Simulation summary

| Compound | Theory | Volume [Å³/atom] | experiment |
|---|---|---|---|
| spinel cadmium indate | DFT (PBEsol) | 14 | volume 13.75 Å³/atom (diffraction) |